Calculated properties

When ZrSnSi2O8 (I-4) (-1.5% biaxial strain in the (001) plane) is calculated with HSE06, the calculated bandgap is 4.99 eV.
When NiSeO3 (Pnma) (-4.5% biaxial strain in the (001) plane) is calculated with HSE06 (remark: not the ground state), the electron effective mass m* is 1.13 m₀.
We ran LDA on Ti2TaVN2 (P4mm) (-1.5% biaxial strain in the (100) plane) and found that its V/N is 11.2 A^3/atom.
We ran r2SCAN50 on In4AlAs3Sb2 (Imm2) and found that its V/N is 28.7 A^3/atom.
We ran HSE06+D3 on LaClAt2 (R3m) and found that its V/N is 40.0 A^3/atom.
When WMnFeGa (F-43m) is calculated with AM05, the V/N is 12.2 A^3/atom.
When Ti2CGe MAX phase (P63/mmc) is calculated with PBEsol, the V/N is 13.0 A^3/atom.
When GaVO4 (P2/c) (on the lattice of GaTaO4) is calculated with PBEsol, the calculated bandgap is 1.45 eV.
We ran LDA (VWN) on CaPdAs (P-6m2) and found that its calculated bandgap is 0.00 eV.
When Ag4Zn3 (I4/mmm) is calculated with PBEsol, the V/N is 15.4 A^3/atom.
When NiSiP2 (R3m) is calculated with r²SCAN, the crystal density is 3.697 g/cm³ and the avg. NN distance rNN is 2.206 Å.
When Ca4SnGeSe6 (C2/m) is calculated with PBEsol (remark: doubtful), the electron effective mass m* is 0.15 m₀.
We ran MVS on Fe5Te4 (I4/m) and found that its DOS within ~0.2 eV of EF is 0.439 states/eV per atom, its spin polarization around the Fermi energy is -3.03 % and its highest spin magnetic moment among all atomic sites is 2.868 μ_B.
When Zn3Al3Si2TaO14 (P321) is calculated with r2SCAN-L, the calculated lowest direct band-gap energy E_dir is 3.788 eV.
When SrAg2GeS2Se2 (P1) (P1 order with 56% unlike pairs) is calculated with r²SCAN, the ΔEf is -0.84 eV/atom.
We ran BLYP on LiTaRhTl (F-43m) and found that its calculated lowest direct band-gap energy E_dir is 1.119 eV.
When MgSc2Se2S2 (C2) is calculated with MACE-MPA-0+D3(BJ) (machine-learned potential), the VRH shear modulus G is 11.91 GPa, the modulus of elasticity (Hill average) is 31.94 GPa, the νH is 0.341, the polycrystalline P-wave velocity is 4.025 km s⁻¹, the vt (polycrystal) is 1.979 km s⁻¹ and the θD from the mean sound velocity is 222.7 K.
When Na3VTe4 (P-43m) is calculated with PBEsol, the elastic modulus C44 is 0.43 GPa and the νH is 0.388.
We ran r²SCAN on La2Ni4ZnGa3 (P-4m2) (-2.4% uniaxial strain along [110]) and found that its DOS within ~0.2 eV of EF is 0.761 states/eV per atom and its stress along the uniaxial loading direction (positive for tension) is -0.038 GPa.
We ran SevenNet-0 (machine-learned potential) on Ca2GeO4 (P21/c) and found that its lowest optical phonon frequency at Γ (imaginary shown as negative) is 57.41 cm-1.
When KH2OCl (Pmma) is calculated with HSE06, the ΔEf is -1.45 eV/atom.
We ran RPA@r2SCAN on ScRu2P2 (I4/mmm) and found that its ΔEf is -0.92 eV/atom.
We ran optB88-vdW on PdIn2 (I4/mcm) (remark: doubtful) and found that its DOS within ~0.2 eV of EF is 0.378 states/eV per atom.
When V4MoGe3 (I4/mcm) is calculated with PET-MAD-S 1.6 (machine-learned potential), the bulk modulus K is 174 GPa.
When rock-salt ScSb is calculated with MS1, the calculated bandgap is 0.00 eV.
When Kr (P63/mmc) (-1% uniaxial strain along [1-100]) is calculated with HSE06+D3, the a is 4.260 Å, the unit cell dimension c is 7.010 Å, the crystal density is 2.509 g/cm³, the avg. NN distance rNN is 4.260 Å, the shortest Kr–neighbor distance in the first coordination shell is 4.260 Å and the maximum distance from Kr to its first-shell neighbors is 4.304 Å. As measured, Kr (P63/mmc) has a = 4 Å (film, 26 K). As measured, unstrained Kr (solid, Fm-3m) has a density of 3.09 g/cm³ (solidified gas).
We ran PBEsol on Ir3Te4 (R-3m) (+0.8% biaxial strain in the (11-20) plane) and found that its DOS within ~0.2 eV of EF is 0.856 states/eV per atom, its strain energy per atom is 0.962 meV per atom and its mean biaxial stress (tension positive) is 0.803 GPa.
We ran LDA+SOC on 1T-VTe2 (+3% biaxial strain in the (0001) plane) and found that its DOS within ~0.2 eV of EF is 0.910 states/eV per atom, its highest spin magnetic moment among all atomic sites is 0.842 μ_B and its magnitude of the largest atomic orbital magnetic moment is 0.004 μ_B.
We ran PBEsol on La2Cu2O5 (Pbam) and found that its V/N is 12.0 A^3/atom. In the lab, it shows a volume of 12.53 Å³/atom (diffraction).
We ran SevenNet-0 (machine-learned potential) on CrS (P63/mmc) (remark: not the ground state) and found that its ΔEf is -0.54 eV/atom. In experiments on CrS (phase not stated), the formation enthalpy is -155.7 kJ/mol (298 K).
We ran r²SCAN on Sc4Pd2AgIn (R-3m) and found that its a is 4.793 Å, its unit cell dimension c is 23.56 Å, its crystal density is 6.538 g/cm³, its avg. NN distance rNN is 2.888 Å, its shortest Sc–neighbor distance in the first coordination shell is 2.852 Å and its maximum distance from Sc to its first-shell neighbors is 3.379 Å.
We ran PBEsol on TaCrAl6 (P4/mmm) and found that its crystal density is 5.518 g/cm³, its avg. NN distance rNN is 2.684 Å, its a is 3.796 Å, its unit cell dimension c is 8.248 Å and its avg. NN distance at the Ta site (12 neighbors) is 2.805 Å.